Task: estimate the r²SCAN result for RuSiSe (P21/c).
Answer: heat of formation -0.42 eV/atom

Q: What does Boltzmann equation in r2SCAN give for monoclinic NbAlO<sub>4</sub>?
A: The fractional contribution of intermode tunnelling to κ<sub>ph</sub> at T = 300 K from the phonon Boltzmann equation in r2SCAN is 2.35 %, the ratio of maximum to minimum directional lattice thermal conductivity at 300 K from the Boltzmann transport equation with the r2SCAN functional is 1.44, the minimum principal component of κ<sub>ph</sub>(300 K) from the BTE at the r²SCAN level is 14.72 W m-1 K-1, the r2SCAN Boltzmann-equation mean phonon linewidth relative to frequency at 300 K is 1.32 % and the directionally averaged lattice thermal conductivity κ<sub>L</sub> at 300 K from the r2SCAN phonon BTE is 17.06 W m-1 K-1.
In experiments on it, the thermal conductivity is 2 W/(m K) (polycrystal, 90.6% dense, 298 K, laser flash with DSC heat capacity).

Q: What does Boltzmann equation in r2SCAN+U give for La2Cu2O5 (P-1) (temperature: 300)?
A: The mean fractional phonon linewidth ⟨Γ/ω⟩ at T = 300 K from r²SCAN+U is 4.9 %.

Q: What does r2SCAN, from the Fermi surface give for ordered Sr<sub>0.5</sub>Ca<sub>0.5</sub>N<sub>2</sub> (P4/mmm)?
A: The average Drude plasma frequency is 0.73 eV.

Q: What does r²SCAN give for a (11-20)-oriented surface of SnNaCl<sub>3</sub> (R3c)?
A: The E<sub>surf</sub> is 0.14 J/m².

Task: estimate the phonons alone in r2SCAN, at 300 K result for Zn<sub>5</sub>Pd (P-62m).
Answer: electronic mean free path ℓ at T = 300 K from r²SCAN, with any spin–orbit coupling correction included 14.1 nm and phonon contribution to the electrical resistivity at 300 K at the r2SCAN level, with any spin-orbit coupling (SOC) correction included 6.60 micro-ohm cm

Task: estimate the phonons at Γ and the response to a field (r2SCAN) result for half-Heusler ScPdBi (F-43m) (temperature: 300, bands: hse06, carriers: holes, doping: 19).
Answer: ε<sub>s</sub> (AMSET input) 25.4 and effective POP energy 25 meV

Q: What does r²SCAN give for a (001)-oriented surface of SnBrF (Pnma)?
A: The VBM depth below vacuum is 6.59 eV.

Q: What does r2SCAN+U give for CoAlB<sub>2</sub>O<sub>6</sub> (P2/c)?
A: The compression modulus is 233 GPa.

Q: What does the bands' velocities (r2SCAN, with PBEsol's spin-orbit correction) give for TaZrB<sub>4</sub> (P6/mmm) (spin-orbit: if heavy)?
A: The Drude plasma frequency from r2SCAN, SOC-corrected where applicable is 7.32 eV.

Q: What does r²SCAN give for Pd<sub>3</sub>Ni<sub>3</sub>La<sub>6</sub>P<sub>16</sub>S (P-43n)?
A: The average volume per atom is 19.0 A^3/atom.

Q: What does HSE give for VTiO<sub>3</sub> (R3c)?
A: The computed band-gap energy is 1.04 eV.

Task: estimate the r²SCAN result for ordered FeGa<sub>2.5</sub>Al<sub>0.5</sub> (P2<sub>1</sub>).
Answer: D<sub>calc</sub> 6.54 g/cc, signed distance to the hull of all other phases (positive above) -1 meV atom⁻¹ and cohesive energy per atom 3.52 eV/atom

Q: What does r²SCAN give for AlN (Pmn2<sub>1</sub>)?
A: The heat of formation is -1.61 eV/atom.
In the lab, AlN (hexagonal, P63mc) shows a formation enthalpy of -318 kJ/mol (298.15 K).

Q: What does r²SCAN give for LaAsSe (Pnma)?
A: The heat of formation is -1.78 eV/atom.

Task: estimate the r²SCAN result for MoNb<sub>4</sub>Ti<sub>3</sub>C<sub>8</sub> (P-4m2).
Answer: heat of formation -0.71 eV/atom

Q: What does r2SCAN+rVV10 give for a (001)-oriented surface of CH<sub>2</sub>ClF (P2<sub>1</sub>)?
A: The E<sub>surf</sub> is 0.12 J/m².

Q: What does anisotropic Eliashberg theory in r2SCAN give for Rh2PdIn3Ge4 (I4/mmm)?
A: The Tc within anisotropic Migdal-Eliashberg theory at the r2SCAN level is 0.0 K.

Task: estimate the r2SCAN+U result for V<sub>2</sub>O<sub>2</sub>ClF (I4/m).
Answer: average volume per atom 14.2 A^3/atom

Q: What does r2SCAN, of the electrons alone, at long wavelengths give for Mg3ZnO4 (Pm-3m)?
A: The linear birefringence is 0.000 and the refractive index is 1.853.

Q: What does r2SCANh give for SrCN<sub>2</sub> (C2/m)?
A: The computed smallest direct gap is 5.48 eV, the computed SOC-corrected band gap is 4.83 eV, the D<sub>calc</sub> is 3.23 g/cc and the signed distance to the hull of all other phases (positive above) is -415 meV atom⁻¹.

Task: estimate the r²SCAN result for VTiN<sub>2</sub> (R-3m).
Answer: magnetic moment per atom 0.00 μB/atom

Q: What does r²SCAN give for a (221)-oriented surface of NiTaHf (P4/mbm) (nonmagnetic calculation)?
A: The E<sub>surf</sub> is 2.45 J/m².

Q: What does r²SCAN give for Hf<sub>4</sub>CN<sub>3</sub> (I4/mmm)?
A: The heat of formation is -1.74 eV/atom.